DFT results

| Formula | Space group | Case | Functional | Result | measured |
|---|---|---|---|---|---|
| Zn2GeSe3 | P3m1 | - | PBE+D2 | computed minimum direct band gap 1.297 eV | - |
| Ga3AlO6 | R3 | biaxially strained by +1.6% in the (0001) plane | DFT-PBEsol | me* 0.26 m_0 | - |
| LaTaO4 | P-4m2 | at 2.5 GPa | DFT-PBEsol | V/N 12 Å3/atom | LaTaO4 (Cmc21) at ambient pressure: volume 13.70 Å³/atom (diffraction) |
| Hf3TiNb2N6 | P-3m1 | - | DFT-PBEsol | enthalpy of formation -1.7 eV atom⁻¹ | - |
| Sn4STe7 | - | sheet | DFT-PBE | mean distance to the closest neighbouring atom 2.895 Å; thickness between the outermost atoms 9.699 Å; cell length a 4.111 Å; cell parameter along the b axis 7.143 Å; ⟨dNN⟩ (Sn site, 8-fold coordination) 3.224 Å | - |
| TaMoSe4 | P-6m2 | under uniaxial strain of +1% in the [11-20] direction | rev-vdW-DF2 | mean density of states in a window of roughly ±0.2 eV centred on EF 0.443 states/eV per atom | - |
| HfTa | C2/m | - | DFT-PBEsol | mean density of states in a window of roughly ±0.2 eV centred on EF 1.309 states/eV per atom | - |
| W3VS7Se | P3m1 | +2.4% equibiaxial strain in (0001), other strain components zero | PBE+D3(BJ) | mean density of states in a window of roughly ±0.4 eV centred on EF 0.170 states/eV per atom; spin polarization near EF -27.62 %; max. atomic spin moment ms 0.722 Bohr magnetons; elastic strain energy 16.46 meV atom⁻¹; avg. in-plane stress (+ = tension) 6.159 GPa | - |
| Fe2Co3Pt3 | P4mm | under uniaxial strain of +1% in the [100] direction | EAM (force field) | elastic strain energy 0.395 meV atom⁻¹; uniaxial stress (tension positive) 1.025 GPa | - |
| Cu2ZnSnSSe3 | Cm | biaxially strained by +1% in the (001) plane | PBEsol+D3(BJ) | elastic strain energy 0.936 meV atom⁻¹; avg. in-plane stress (+ = tension) 0.728 GPa | - |
| PtReSe4 | P3m1 | - | TPSS | net magnetic moment μ 0.2 μ_B/atom | - |
| europium telluride | Fm-3m | - | PET-OMat-S (machine-learned potential) | longitudinal wave speed cL in a polycrystal 3.135 km/s; vt (polycrystal) 1.841 km/s; elastic Debye temperature θD 185.4 K | Debye temperature 189 K (single crystal, from elastic constants, from ultrasonic elastic constants at 77.6 K) |